## Mo<sub>2</sub>Si (P-62m)
MACE-MPA-0 (machine-learned potential) results
atomic volume: 14.6 A^3/atom

## NpCs<sub>2</sub>Cl<sub>6</sub> (Fm-3m)
DFT-r2SCAN results
calculated bandgap energy: 1.83 eV

## AgK<sub>4</sub>RbAs<sub>2</sub> (R-3m)
DFT-PBEsol results
remark: doubtful
hole conductivity effective mass (directional harmonic mean): 0.928 mₑ

## Ru<sub>12</sub>LaB<sub>6</sub> (R-3m)
r2SCAN+SOC results
density of states N(E) averaged over approximately E<sub>F</sub> ± 0.4 eV: 0.711 states/eV per atom

## In<sub>2</sub>Y<sub>7</sub>Se<sub>3</sub> (C2/m), -1.5% (001) biaxial strain
DFT-PBEsol results
total energy per atom referenced to zero strain: 3.321 meV per atom
⟨σ<sub>∥</sub>⟩ (tension positive): -1.355 GPa

## C8H9NSe (P-1)
GW (G0W0 from r2SCAN) results
calculated bandgap energy: 4.22 eV

## Hg<sub>2</sub>SnPb<sub>3</sub>Te<sub>6</sub> (P3m1)
DFT-r2SCAN results
remark: doubtful: it includes the strain energy of another functional's geometry
heat of formation: -0.29 eV/atom

## CaLaY2Te4 (P2/m), +1.6% uniaxial strain along [001]
BEEF-vdW results
density of states N(E) averaged over approximately E<sub>F</sub> ± 0.2 eV: 0.606 states/eV per atom
total energy per atom referenced to zero strain: 1.038 meV per atom
uniaxial stress σ (positive in tension): 0.622 GPa

## SnSc<sub>4</sub>AsTe<sub>2</sub> (P2/m)
DFT-PBEsol results
atomic volume: 23.4 A^3/atom

## Ti<sub>2</sub>RuO<sub>6</sub> (P312), +1.5% (0001) biaxial strain
DFT-PBEsol results
density of states N(E) averaged over approximately E<sub>F</sub> ± 0.2 eV: 0.403 states/eV per atom
DOS spin polarization near E<sub>F</sub>: -57.62 %
largest local magnetic moment (spin contribution): 1.211 μ_B
total energy per atom referenced to zero strain: 4.509 meV per atom
⟨σ<sub>∥</sub>⟩ (tension positive): 4.964 GPa

## GeSn<sub>2</sub>Zn<sub>3</sub>O<sub>6</sub> (P4mm), under 1 GPa pressure
DFT-HSE06 results
calculated E<sub>g</sub> (direct): 2.592 eV

## Bi<sub>2</sub>Pb<sub>5</sub>OSe (P4/mmm)
MACE-MPA-0 (machine-learned potential) results
C<sub>44</sub>: 6.79 GPa
Poisson's ratio ν<sub>H</sub> in the Hill approximation: 0.358
v<sub>L</sub> (polycrystal): 2.614 km/s
polycrystalline transverse sound velocity: 1.229 km/s
θ<sub>D</sub>^el: 132.1 K

## TaZr<sub>3</sub>Ge<sub>2</sub> (P-3m1)
DFT-HSE06 results
calculated bandgap energy: 0.00 eV

## rock-salt YS (Fm-3m)
DFT-PBEsol results
atomic volume: 20.3 A^3/atom
expt.: volume = 20.65 Å³/atom (diffraction)

## WMo2CrC4 (Pmm2), Pmm2 order with 44% unlike pairs
DFT-r2SCAN results
atomic volume: 9.9 A^3/atom

## FeIr2Zn (P4/mmm)
r2SCAN+SOC results
magnetic moment per atom: 0.00 μB per atom